First-principles data

Ga₂SeS₂ [Cm] was studied in r²SCAN, where its ΔH_f equals -0.78 eV/atom.
Ag2ZnSn [Cmmm] was studied in revTPSS (remark: doubtful: it includes the strain energy of another functional's geometry), where its ΔH_f equals 0.05 eV/atom.
Experimentally, InNi3 (P63/mmc) has a formation enthalpy of -47.1 kJ/mol, or -0.122 eV per atom (at 298 K). Within SevenNet-0 (machine-learned potential), L12 InNi₃ is found to have a ΔH_f of -0.06 eV/atom.
Within PET-OMAD-S (machine-learned potential), CuSi2P3 [Imm2] is found to have a ΔH_f of -0.24 eV/atom.
AlGa₃N₂As₂ [R3m] was studied in PET-OMat-S (machine-learned potential), where its ΔH_f equals -0.17 eV/atom.
InGa3AlAs5 [R3m] was studied in r²SCAN+D3(BJ)+SOC, where its ΔH_f equals -0.44 eV/atom.
Within SOGGA, TaWV2C4 [P3m1] is found to have a ΔH_f of -0.17 eV/atom.
Zn2Sn2BiP2As [C2] was studied in PET-MAD-S 1.6 (machine-learned potential), where its ΔH_f equals -0.15 eV/atom.
PdNi₃Nb₄Ta₄ [I4mm] was studied in r²SCAN, where its ΔH_f equals -0.16 eV/atom.
PtCoSi2 [P21] was studied in optB88-vdW (remark: doubtful: it includes the strain energy of another functional's geometry), where its ΔH_f equals -0.30 eV/atom.
BaTiF6 [R-3m] was studied in TM, where its ΔH_f equals -3.76 eV/atom.
Within r²SCAN, ScRbTeSe [P1] is found to have a ΔH_f of -1.66 eV/atom.
ZnHg₂Cd₂S₅ [R3m] was studied in LAK (remark: doubtful: it includes the strain energy of another functional's geometry), where its ΔH_f equals -0.59 eV/atom.
V₅NbN₃ [Cm] was studied in r²SCAN+rVV10 (remark: doubtful: it includes the strain energy of another functional's geometry), where its ΔH_f equals -1.12 eV/atom.
Within LAK, SnSiGe₂ [Pmm2] is found to have a ΔH_f of 0.11 eV/atom.
Within PBEsol, Al₂Sc₆BO [Fm-3m] is found to have a ΔH_f of -0.98 eV/atom.
Within HSE06, Ti4ZnInC2 [P-6m2] is found to have a ΔH_f of -0.73 eV/atom.
Within PBEsol, MoW₅N₆ [P-6m2] is found to have a ΔH_f of -0.32 eV/atom.
VWCN [Pmn21] was studied in LAK (remark: doubtful: it includes the strain energy of another functional's geometry), where its ΔH_f equals -0.61 eV/atom.
Ru₃Cr [Pm-3m] was studied in r²SCAN, where its ΔH_f equals 0.18 eV/atom.
Ca3Zn3S5Se [P3m1] was studied in PBEsol, where its ΔH_f equals -1.25 eV/atom.
Within LDA, HgZnCo₂Pt₈ [I4/mmm] (remark: doubtful: it includes the strain energy of another functional's geometry) is found to have a ΔH_f of -0.09 eV/atom.
GaIn₃Sc₃N₇ [R3m] was studied in r²SCAN, where its ΔH_f equals -0.89 eV/atom.
Within PBEsol, SnZn₃ [R-3m] is found to have a ΔH_f of 0.14 eV/atom.
Within PBEsol, GaMo₂C MAX phase [P6₃/mmc] is found to have a ΔH_f of -0.20 eV/atom.
Al₂Na₅ [R-3m] was studied in optB86b-vdW, where its ΔH_f equals 0.10 eV/atom.
Cu₅ZrP [P4/mmm] was studied in PET-MAD-S 1.6 (machine-learned potential), where its ΔH_f equals 0.07 eV/atom.
Within PBEsol, GaTi₂HfB [P4/mmm] is found to have a ΔH_f of -0.41 eV/atom.
Zn₂Cu₂MgSr [P-3m1] was studied in AM05, where its ΔH_f equals -0.09 eV/atom.
Within r²SCAN+SOC, CuTiMg₂ [I4/mmm] is found to have a ΔH_f of 0.04 eV/atom.
Within optB88-vdW, Hf4SSe7 [P3m1] (remark: doubtful: it includes the strain energy of another functional's geometry) is found to have a ΔH_f of -1.48 eV/atom.
Within HSE06, ZnMgSe₂ [Pna2₁] is found to have a ΔH_f of -1.14 eV/atom.